{"formula": "BaAgN₂", "sg": "P4/mmm", "xc": "PBEsol", "volume [Å³/atom]": 17}
{"formula": "BeZn3S2Se2", "sg": "Cmm2", "xc": "r²SCAN", "calculated E_g^dir [eV]": 2.705}
{"formula": "AcAg₂BSe₃S", "sg": "P1", "xc": "HSE06", "remark": "doubtful", "volume [Å³/atom]": 22}
{"formula": "BaCa3Zn4Ge4", "sg": "C2/m", "case": "-2.4% uniaxial strain along [001], other dimensions held", "xc": "r²SCAN", "wavenumber of the lowest-lying optical phonon at the Brillouin zone centre (negative if imaginary) [cm-1]": 59.96}
{"formula": "Ti2WMoS2Se6", "sg": "Pmm2", "xc": "rVV10", "volume [Å³/atom]": 21}
{"formula": "CsOsF₆", "sg": "R3̄m", "xc": "PBEsol+U", "volume [Å³/atom]": 19}
{"formula": "Ag₂Pb₂S₃", "sg": "C2/m", "xc": "LC-ωPBE", "calculated bandgap energy [eV]": 5.3}
{"formula": "PbHg₂ZnS₄", "sg": "I4̄2m", "case": "using the CdHg₂ZnS₄ cell parameters", "xc": "r²SCAN", "wavenumber of the lowest-lying optical phonon at the Brillouin zone centre (negative if imaginary) [cm-1]": -33.76}
{"formula": "Sc₃CuAl₃Ge₂", "sg": "P6̄2m", "xc": "PBEsol", "intrinsic resistivity at 300 K [μΩ-cm]": 32}
{"formula": "alpha-Bi2O3", "sg": "P21/c", "case": "at 5 GPa", "xc": "PBEsol", "volume [Å³/atom]": 15, "expt.": "Bi2O3 (P21/c) at ambient pressure: volume 16.47 Å³/atom (diffraction)"}
{"formula": "B₃P₂Sb", "sg": "P3m1", "case": "(0001) in-plane biaxial strain of +0.75%", "xc": "r²SCAN", "volume [Å³/atom]": 14}
{"formula": "D019 Ni₃In", "case": "uniaxially strained by -0.8% along [11̄00]", "xc": "PBEsol", "remark": "without LO-TO splitting", "ω_max(Γ) [cm-1]": 272}
{"formula": "Y₃As₂Se", "sg": "C2/m", "xc": "PET-OMat-S (machine-learned potential)", "highest zone-center phonon frequency of the computed cell [cm-1]": 203.4}
{"formula": "Sr₃S₂Se", "sg": "P3̄m1", "xc": "PBEsol on HSE06 bands + spin-orbit coupling", "isotropically averaged electron mobility μ_e at room temperature [cm2/V·s]": 51.27, "ab-plane electron mobility μ_e at room temperature [cm2/V·s]": 51.40, "μ_e along c at room temperature [cm2/V·s]": 51.01}
{"formula": "CaPdRuGe₂", "sg": "I4̄m2", "xc": "HISS", "wavenumber of the lowest-lying optical phonon at the Brillouin zone centre (negative if imaginary) [cm-1]": 151.8}
{"formula": "Au₃GaAlSb₅", "sg": "R3m", "case": "using the In₃GaAlSb₅ cell parameters", "xc": "r²SCAN", "mean nearest-neighbour distance [Å]": 2.761, "⟨d_NN⟩ (Au site, 4-fold coordination) [Å]": 2.767}
{"formula": "CoPdNi₄", "sg": "F4̄3m", "xc": "r²SCAN", "wavenumber of the lowest-lying optical phonon at the Brillouin zone centre (negative if imaginary) [cm-1]": 20.59}
{"formula": "CuAgAl₁₀", "sg": "C2/m", "xc": "optPBE-vdW", "volume [Å³/atom]": 16}
{"formula": "Sc₂S", "sg": "P4/nmm", "xc": "HISS", "wavenumber of the lowest-lying optical phonon at the Brillouin zone centre (negative if imaginary) [cm-1]": 116.1}
{"formula": "Ti3RhNi2", "sg": "P4/mmm", "xc": "r²SCAN", "DOS within ~0.2 eV of E_F [states/eV per atom]": 1.149}
{"formula": "BaIn₂H₂", "sg": "P3̄m1", "xc": "r²SCAN", "volume [Å³/atom]": 21}
{"formula": "rock-salt SrO", "xc": "PET-MAD-S 1.6 (machine-learned potential)", "volume [Å³/atom]": 17, "expt.": "volume 17.18 Å³/atom (diffraction)"}
{"formula": "ordered Mg₀.₄Cd₀.₆S", "sg": "I4̄m2", "xc": "PBEsol", "compression modulus [GPa]": 60}
{"formula": "Au₃SbSe₄", "sg": "I4̄2m", "xc": "PBEsol+D3", "DOS within ~0.2 eV of E_F [states/eV per atom]": 0.419}
{"formula": "LaSrMgIn", "sg": "F4̄3m", "xc": "PBEsol", "E_form [eV per atom]": -0.3}
{"formula": "Fe₂AlSi₂", "sg": "P3̄m1", "xc": "HSE06", "E_form [eV per atom]": 0.2}
{"formula": "zinc-blende BeS", "case": "-1.5% equibiaxial strain in (111), other strain components zero", "xc": "DD-RSH-CAM", "calculated bandgap energy [eV]": 4.5, "expt.": "unstrained BeS (F-43m): band gap 5.5 eV"}
{"formula": "Cu3Rh2Pt", "sg": "P3m1", "xc": "vdW-DF-C09", "remark": "doubtful: it includes the strain energy of another functional's geometry", "E_form [eV per atom]": 0.1}
{"formula": "WGe₂", "sg": "I4/mmm", "case": "uniaxially strained by -1% along [110]", "xc": "HSE06", "wavenumber of the lowest-lying optical phonon at the Brillouin zone centre (negative if imaginary) [cm-1]": 165.9}
{"formula": "Ba₂Ca₂BiTe₂Br", "sg": "I4/mmm", "xc": "PBEsol", "hole conductivity effective mass (directional harmonic mean) [m₀]": 0.254, "Hill-averaged shear modulus G_H [GPa]": 17.63, "E_Hill [GPa]": 44.09, "C11 [GPa]": 78.89, "C12 [GPa]": 9.80, "C13 [GPa]": 8.29}
{"formula": "La₄Y₂O₉", "sg": "P3̄m1", "xc": "r²SCAN+D3(BJ)-ATM", "hole conductivity effective mass (directional harmonic mean) [m₀]": 2.132}
{"formula": "ReTiMoS₆", "sg": "P3m1", "xc": "PBEsol+DMFT", "maximum PM-phase persistent d-shell moment [Bohr magnetons]": 0.131, "max. instantaneous d moment [Bohr magnetons]": 1.735, "quasiparticle mass enhancement factor m*/m_b": 1.048}